Computed values

Formula & Symmetry & Case & Functional & Remark & Result & experimental value \\
\hline
Be2N3P & Cmc21, #36 & pressurized to 5 GPa & r2SCAN & - & volume 7.6 Å³/atom & - \\
Ge3Si11 & R3m, #160 & - & PET-OMAD-S (machine-learned potential) & - & C44 42.77 GPa; Poisson's ratio (Hill) 0.257; empirically predicted hardness HV 7.280 GPa; longitudinal acoustic velocity (polycrystalline average) 6.958 km s⁻¹; aggregate shear-wave velocity VS 3.978 km s⁻¹; Debye characteristic temperature from elastic data 480.8 K & - \\
AlAu2Hf & P63/mmc, #194 & - & HSE06 & - & theoretical bandgap energy 0.00 eV & - \\
Hg2S3Se3Zn4 & P3m1, #156 & -1% [0001] uniaxial strain & Stillinger-Weber (force field) & - & volume 22.9 Å³/atom & - \\
FeHfMnP2 & F222, #22 & - & AM05 & - & density of states within about 0.4 eV of the Fermi energy 0.608 states/eV per atom & - \\
BaF6W & Fm-3m, #225 & -1% [001] uniaxial strain & vdW-DF3-opt1 & - & strain energy per atom 0.928 meV atom⁻¹; uniaxial stress (+ tensile, − compressive) -1.285 GPa & - \\
C2HfSn3Zr4 & Fmmm, #69 & - & MACE-MPA-0 (machine-learned potential) & - & Hill shear modulus 36.12 GPa; Young's modulus (Voigt–Reuss–Hill average) 96.30 GPa; Poisson's ratio (Hill) 0.333; longitudinal acoustic velocity (polycrystalline average) 4.319 km s⁻¹; aggregate shear-wave velocity VS 2.161 km s⁻¹; Debye characteristic temperature from elastic data 266.6 K & - \\
Rh3Ru & Pm-3m, #221 & - & r2SCAN & - & density of states within about 0.2 eV of the Fermi energy 1.168 states/eV per atom; mean magnitude of the group velocity on the Fermi surface 5.330 10⁵ m/s & - \\
Au3Ge & Pm-3m, #221 & - & HSE06 & - & theoretical bandgap energy 0.00 eV & - \\
GaIn3O12Sc4 & P-1, #2 & - & HSE06 & - & theoretical minimum direct band gap 4.685 eV & - \\
MnPtF6 & R-3 & +3% uniaxial strain along [11-20], other dimensions held & r2SCAN & - & net magnetic moment μ 0.00 μB per atom & - \\
ordered Sn0.9Si0.1 & I-4, #82 & - & PBEsol & - & formation energy per atom 0.03 eV atom⁻¹ & - \\
AlGaIn2O6 & P-6m2, #187 & - & PBEsol & - & B0 191 GPa & - \\
Ca2Ge3Ru4SiSr2 & I4mm, #107 & +2.4% equibiaxial strain in (001), other strain components zero & r2SCAN & without LO-TO splitting & top zone-centre optical mode 344 cm⁻¹ & - \\
Al2BaCaHg2 & P-3m1, #164 & - & SCAN & - & formation energy per atom -0.56 eV atom⁻¹ & - \\
Ir2ZnZr & Fm-3m, #225 & in the ZrCu2Zn lattice & r2SCAN & doubtful & electron-phonon resistivity at 300 K 10.8 micro-ohm cm & - \\
Na3CdF6 & R3 & - & LDA & doubtful: it includes the strain energy of another functional's geometry & formation energy per atom -2.39 eV atom⁻¹ & - \\
Sb2SnTe4 & R-3m, #166 & under biaxial strain of +2.4% in the (0001) plane & LDA & without LO-TO splitting & top zone-centre optical mode 157 cm⁻¹ & unstrained Sb2SnTe4 (rhombohedral septuple-layer, R-3m): highest zone-centre phonon = 162.4 cm⁻¹ (single crystal, 300 K, Raman) \\
Ni6In2C & Fm-3m & - & HSEsol & - & density of states within about 0.2 eV of the Fermi energy 0.445 states/eV per atom & - \\
AlN3ScY & P3m1, #156 & +2.4% [1-100] uniaxial strain & PET-OMAD-S (machine-learned potential) & - & strain energy per atom 5.145 meV atom⁻¹; uniaxial stress (+ tensile, − compressive) 5.941 GPa & - \\
InY10Zn & I4/mmm, #139 & - & WC & - & density of states within about 0.4 eV of the Fermi energy 1.438 states/eV per atom & - \\
HfO3Sn & R3m, #160 & - & LAK & - & volume 14.6 Å³/atom & - \\
O6Sc2SrTi & P-3m1, #164 & in the SrSc2HfO6 lattice & rSCAN & - & theoretical bandgap energy 1.96 eV & - \\
GeLi2MoN4 & I-4, #82 & under biaxial strain of +1% in the (001) plane & HSE06 & - & volume 11.9 Å³/atom & - \\